First-principles data

compound  space group  system  measured  theory  remark  result
GeCr2SiSe6  #146  -  -  r²SCAN+rVV10  -  formation energy per atom -0.6 eV per atom
TaWS4  P-6m2  -  -  LDA  doubtful: it includes the strain energy of another functional's geometry  formation energy per atom -1.1 eV per atom
CuPt-ordered GaAlAs2  R3m  +1.5% uniaxial strain along [0001]  -  PBEsol  -  directional harmonic mean hole mass ⟨1/mh*⟩⁻¹ 0.130 m_e; E(ε) − E(0) 1.976 meV atom⁻¹; σ (uniaxial, tension positive) 1.864 GPa
ZrTaNbN3  #15  +0.5% uniaxial strain along [001]  -  PBE  -  average volume per atom 11 A^3/atom
Y2SSe2  #187  +2% biaxial strain in the (0001) plane, other dimensions held  -  SCAN  -  E(ε) − E(0) 12.10 meV atom⁻¹; mean in-plane stress (negative in compression) 3.134 GPa
Pt3Ni4  #8  spins ferromagnetic  -  PBE  -  DOS near EF (about ±0.4 eV) 1.466 states/eV per atom; spin polarisation of the electronic states near the Fermi level -50.17 %; maximum site-projected spin moment 0.799 μ_B
AgCrP2Se6  #5  -  -  rev-vdW-DF2  -  magnetization M 0.3 μ_B/atom
Mo2RuCoSi2  Pmmm  -1.2% biaxial strain in the (001) plane  -  PBE  -  DOS near EF (about ±0.2 eV) 0.676 states/eV per atom; E(ε) − E(0) 3.901 meV atom⁻¹; mean in-plane stress (negative in compression) -3.444 GPa
Sc2TaNbO8  #3  -  -  PBE  doubtful: it includes the strain energy of another functional's geometry  formation energy per atom -3.1 eV per atom
V2OF5  P32  -  -  r2SCAN  -  maximum site-projected spin moment 1.760 μ_B
W2S3Se  #156  +1% uniaxial strain along [11-20]  -  PBE  -  directional harmonic mean hole mass ⟨1/mh*⟩⁻¹ 0.652 m_e
Zn4S2SeTe  P3m1  -  -  PET-OMat-S (machine-learned potential)  -  lowest ω_opt(Γ) (< 0 if imaginary) 37.72 cm⁻¹
Nb2PtS2Se4  #156  -  -  rev-vdW-DF2  -  formation energy per atom -0.7 eV per atom
Sn3S5Se  #156  -1.5% biaxial strain in the (0001) plane  -  LDA  -  theoretical direct band gap 1.180 eV
Pd2Ni6GeSi7  #6  -  -  MACE-MPA-0 (machine-learned potential)  -  lowest ω_opt(Γ) (< 0 if imaginary) 91.07 cm⁻¹
LaAsTe3  #11  -  -  PBE  -  average volume per atom 31 A^3/atom
phosphorus pentaselenide (P2Se5)  #43  +2.4% biaxial strain in the (100) plane, other dimensions held  -  optB88-vdW  -  E(ε) − E(0) 2.386 meV atom⁻¹; mean in-plane stress (negative in compression) 0.501 GPa
ZrSeTe  -  freestanding sheet  -  PBEsol  -  E_vac − EF 4.9 eV
Mg2Zn3S3Se2  #8  on the lattice of Cd2Zn3S3Se2  -  PBE  -  average nearest-neighbor distance ⟨dNN⟩ 2.459 Å; average Mg-site bond length (4 nearest neighbors) 2.536 Å
HfGeSi2O8  #35  -  -  MACE-MPA-0 (machine-learned potential)  without LO-TO splitting  maximum zone-center phonon frequency (no LO-TO splitting) 894 cm⁻¹
NbReSSe3  #156  -  -  LDA+SOC  -  DOS near EF (about ±0.2 eV) 0.804 states/eV per atom
MoWS4  #187  +0.5% biaxial strain in the (0001) plane  -  PBE+D3(BJ)  -  strain perpendicular to the (0001) plane -0.163 %
K2Se3  Cmc21  -1% biaxial strain in the (010) plane  unstrained K2Se3 (Cmc21): volume 30.89 Å³/atom (diffraction)  PBE  -  average volume per atom 31 A^3/atom
Ni2GeSi  #11  -1% biaxial strain in the (001) plane  -  optB88-vdW  -  DOS near EF (about ±0.2 eV) 0.277 states/eV per atom